r2SCAN gives Mo$_2$N$_3$Y (Immm) a cell volume per atom of 11.5 A^3/atom.

r2SCAN gives CrSn$_4$Ti$_2$ (C2/m) a maximum local magnetic moment of 3.41 μB, a spontaneous magnetization of 0.00 T, a Fermi-level spin polarization magnitude of 0.00 % and an E(lowest non-FM order) − E(FM) of -196 meV per magnetic atom.

In experiments on GeO2 (P42/mnm), the volume is 9.22 Å³/atom (diffraction). HSE06 gives GeO2 (C2/m) a cell volume per atom of 9.5 A^3/atom.

r2SCAN predicts that BaHfSnTe5 (P1) has a density ρ of 6.11 g/cm3, an energy above the convex hull of competing phases of 71 meV/atom, a cohesive energy of 3.79 eV atom⁻¹ and a N(E$_F$) of 0.14 per eV per atom.